Computed values

EuI2 in Pnma by PBEsol => a-axis lattice constant 12.06 angstrom, unit cell dimension b 4.745 angstrom, c-axis length 8.227 angstrom, density 5.726 g/cc, average distance from each atom to its closest neighbor 3.238 angstrom [observed: a = 12.267, b = 4.888, c = 8.37 Å (293 K, diffraction, on the paper's own axes); EuI2 (monoclinic, P21/c): density = 5.5 g/cm³ (298 K)]
La2MgO6Zr in R-3 by HSE06 => calculated Eg^dir 6.170 eV, median energy of optical excitations 10.29 eV
CoFe9MnPt in P4mm by r2SCAN => V/N 12 A^3/atom
NiLu2S4 in Fd-3m by PET-OMat-S (machine-learned potential) (remark: not the ground state) => V/N 22 A^3/atom